Computed values

Calculations on a two-dimensional crystal of ordered NiSe0.5S1.5 (No. 164) (N = 2 layers) with HISS yield a work function of 5.4 eV.
With SevenNet-0 (machine-learned potential), we obtain for ZrRh5Al4 (P4/mmm) a lowest optical phonon at the zone centre (negative if imaginary) of 48.20 cm⁻¹.
Calculations on MgZrZn2 (Fm-3m) with PBEsol yield a density of states within about 0.2 eV of the Fermi level of 0.318 states/eV per atom and a mean Fermi velocity of 5.452 10⁵ m/s.
Calculations on neutral antisite Mo on the Pd sublattice (MoPd) in MoPdTi2 (No. 225) (supercell size: 32 atoms) with HSE06 yield a density of states within about 0.4 eV of the Fermi level of 0.519 states/eV per atom.
Calculations on Sr3CoC3N3 (P63/m) with LDA yield a computed widest gap near the Fermi level of 1.212 eV and a computed gap between filled and empty levels of 1.212 eV.
Calculations on the (10-11) surface of WRh3 (P63/mmc) (12.7 Å film) with PET-OMAD-S (machine-learned potential) yield a surface energy of 2.9 J/m².
As measured, Sb2SeTe2 (rhombohedral tetradymite-type, R-3m) has a highest zone-centre phonon of 168 cm⁻¹ (300 K, polarised micro-Raman). Calculations on Sb2SeTe2 (No. 12) with PET-OMAD-S+D3(BJ) (machine-learned potential) (remark: without LO-TO splitting) yield a highest zone-center phonon of 177 cm⁻¹.
As measured, In0.25Ga0.75As (alloy, F-43m) has a band gap of 1.18 eV (film, strained on GaAs, optical measurement). Calculations on a neutral In vacancy defect (VIn) in ordered In0.25Ga0.75As (No. 156) (supercell size: 32 atoms) with HSE06 (remark: doubtful) yield a computed widest gap near the Fermi level of 0.668 eV.
With r²SCAN, we obtain for AlO9Sr3Ti2 (No. 164) a lattice constant a of 5.473 Å and a lattice constant c of 6.707 Å.
With PBEsol, we obtain for a (11-20)-oriented surface of CdPb2SnTe4 (No. 160) (8.9 Å thick film) a computed smallest direct gap of 0.684 eV.
Calculations on a (010)-oriented surface of Ag2CrF8Ga (No. 65) (11.4 Å thick film) with LDA yield a magnetic moment of 0.2 μB per atom.
With r²SCAN, we obtain for a neutral Au vacancy defect (VAu) in AlAuHf (No. 216) (relative to the pure elements, supercell of 48 atoms) (remark: doubtful) a formation energy of 3.8 eV.
Calculations on a (10-10)-oriented film of InLaPdPt (ca. 8 Å thick, outermost lanthanum exchanged for lutetium) with HSE06 yield a density of states within about 0.2 eV of the Fermi level of 0.477 states/eV per atom.
Calculations on a neutral Mn self-interstitial (Mn(i)) in Mn3O6W (No. 148) (relative to the pure elements, supercell of 40 atoms) with BEEF-vdW (remark: not the ground state; doubtful: it includes the strain energy of another functional's geometry) yield a formation energy of 3.1 eV.
Calculations on a (001)-oriented surface of ordered K0.5Na0.5RuO3 (No. 15) (13.7 Å thick film) with BEEF-vdW (remark: not the ground state) yield an electron affinity of 4.6 eV.
Calculations on a Fe-for-Mo substitution (FeMo) in AlCoMoTi (No. 216) (1/8 substitution) with PET-OMat-S (machine-learned potential) yield a substitution energy of -0.8 eV.
With PBEsol+SOC, we obtain for a N-for-S substitution (NS) (site 4 of 4) in K4P2PdS8 (No. 2) (1/16 substitution) a net spin moment of the cell of 0.999 μB, a largest spin moment on one atom of 0.376 μB and a largest orbital moment on one atom, in size of 0.026 μB.
With HSE06, we obtain for AlBaCaPt (No. 160) a density of states within about 0.4 eV of the Fermi level of 0.753 states/eV per atom.
Calculations on a (10-11)-oriented film of Au4Ga2In (with a thickness of about 11 Å, orientation given in the ordered crystal's own axes) with N12 yield a work function of 4.2 eV.
Calculations on a (110) film of CaP3 (about 11 Å thick, with As for the outermost P) with r²SCAN yield a density of states within about 0.2 eV of the Fermi level of 0.413 states/eV per atom.
With rMS-RPBEl, we obtain for a (001) film of Zn3In (about 8 Å thick, with Pb for the outermost In) (remark: doubtful) a density of states within about 0.2 eV of the Fermi level of 0.197 states/eV per atom.
With r²SCAN, we obtain for an As-for-Te substitution (AsTe) (site 3 of 3) in Cu2SiTe3 (No. 9) (1/18 substitution) a substitution energy of 0.5 eV.
Calculations on a (110)-oriented surface of IrMnMoSi (No. 216) (8.4 Å thick film) with r²SCAN+rVV10 (remark: doubtful) yield a magnetic moment of 0.5 μB per atom.
Calculations on Fe2MnNi2 (No. 166) with r²SCAN yield a density of states within about 0.2 eV of the Fermi level of 0.766 states/eV per atom, a spin polarisation near the Fermi level of -62.93 % and a largest spin moment on one atom of 3.710 μB.